First-principles data

Within r²SCAN, tetragonal CaHfGa (P4/nmm) is found to have a bulk resistivity at room temperature of 60.3 micro-ohm cm.
Within PBEsol, NbTi3C4 (Pmmm) is found to have a bulk resistivity at room temperature of 16.0 micro-ohm cm.
Within PBEsol, orthorhombic HfGe (Cmcm) is found to have a bulk resistivity at room temperature of 22.1 micro-ohm cm. Experimentally, HfGe (Pnma) has a resistivity of 160 μΩ cm (polycrystal, 293 K, four-probe).
NiAs-type NbS was studied in PBEsol, where its bulk resistivity at room temperature equals 34.2 micro-ohm cm.
trigonal Pt3In2Cu (P-3m1) (on the lattice of Pt3Ag2Cu) was studied in r²SCAN, where its bulk resistivity at room temperature equals 11.2 micro-ohm cm.
Within PBEsol, orthorhombic MoTaW4 (Cmmm) is found to have a bulk resistivity at room temperature of 4.8 micro-ohm cm.
cubic V6IrGa (Pm-3) was studied in PBEsol, where its bulk resistivity at room temperature equals 77.1 micro-ohm cm.
rhombohedral Hf2InN (R3m) was studied in r²SCAN, where its bulk resistivity at room temperature equals 24.2 micro-ohm cm.
tetragonal HfTiSi (P4/nmm) was studied in r²SCAN, where its bulk resistivity at room temperature equals 34.0 micro-ohm cm.
Within PBEsol, trigonal TaV2W3C3 (P3m1) (on the lattice of TaNb2W3C3) is found to have a bulk resistivity at room temperature of 18.1 micro-ohm cm.
Within r²SCAN, cubic MoIrGe (F-43m) is found to have a bulk resistivity at room temperature of 32.9 micro-ohm cm.
Mg6SiAl (P4/mmm) was studied in r²SCAN, where its bulk resistivity at room temperature equals 9.4 micro-ohm cm.
Ti2CdC (P63/mmc) was studied in r²SCAN, where its bulk resistivity at room temperature equals 16.1 micro-ohm cm.
Within PBEsol, orthorhombic Hf2Zr2CN3 (Pmmm) is found to have a bulk resistivity at room temperature of 12.8 micro-ohm cm.
hexagonal Sc3CuAl3Ge2 (P-62m) was studied in PBEsol, where its bulk resistivity at room temperature equals 31.9 micro-ohm cm.
Within r²SCAN, rhombohedral ScNbC2 (R-3m) (on the lattice of TiNbC2) is found to have a bulk resistivity at room temperature of 14.7 micro-ohm cm.